| compound | space group | system | lab value | functional | V/N [Å3/atom] |
|---|---|---|---|---|---|
| cubic BaF₂ | Fm3̄m | +0.8% equibiaxial strain in (110) | unstrained BaF2 (Fm-3m): volume 19.86 Å³/atom (diffraction) | r2SCAN meta-GGA | 19.9 |